As measured, La2Se3 (I-43d) has a band gap of 2.3 eV. At the MS0 level, La2Se3 [R-3c] shows a theoretical VBM–CBM gap of 2.77 eV. According to LDA, C2Hf2Ti(100) [C2/m] (9.5 Å film) has a theoretical VBM–CBM gap of 0.00 eV. Measurements on RuSi0.5Ge0.5 (alloy, P213) find a band gap of 0.2 eV (electrical transport). At the HSE level, GeRu2Si [P21] shows a theoretical VBM–CBM gap of 0.65 eV. According to HISS, AsScY(101) [P4/nmm] (10.8 Å film) has a theoretical VBM–CBM gap of 0.00 eV. As measured, bulk CrSi2 (C40 hexagonal, P6222) has a band gap of 0.35 eV (indirect). According to r²SCAN, C40 CrSi2(0001) (10.5 Å film) has a theoretical VBM–CBM gap of 0.00 eV. At the r²SCAN level, Ir12Ni3Ru [Immm] shows a theoretical VBM–CBM gap of 0.00 eV. According to GGA-PBEsol, Al6NiTi3 [Amm2] has a theoretical VBM–CBM gap of 0.00 eV. At the MGGAC level, O3SrTc(110) [C2/m] (10.4 Å film) shows a theoretical VBM–CBM gap of 0.86 eV. According to PBEsol+DMFT, GeHfV [Fmmm] has a theoretical VBM–CBM gap of 0.00 eV. According to GW (G0W0@r2SCAN), SnZnHg2S4 [P-42m] has a theoretical VBM–CBM gap of 0.82 eV. At the GGA-PBEsol level, CoO3Pt [Cmmm] shows a theoretical VBM–CBM gap of 0.00 eV. At the HSE level, CuTiW(100) [P4/nmm] (6.3 Å film) shows a theoretical VBM–CBM gap of 0.00 eV. At the r2SCAN+SOC level, As2AuCs5 [R-3m] shows a theoretical VBM–CBM gap of 1.03 eV. Measurements on bulk O2Ti (anatase, I41/amd) find a band gap of 3.2 eV (bulk value). At the GGA-PBEsol level, anatase O2Ti(110) (6.7 Å film) shows a theoretical VBM–CBM gap of 2.23 eV. At the r2SCAN+SOC level, Pt3V2(110) [I4/mmm] (3.8 Å film) shows a theoretical VBM–CBM gap of 0.00 eV. At the OFR2 level, Nb3PbSn2Zr3 [P-62m] shows a theoretical VBM–CBM gap of 0.00 eV.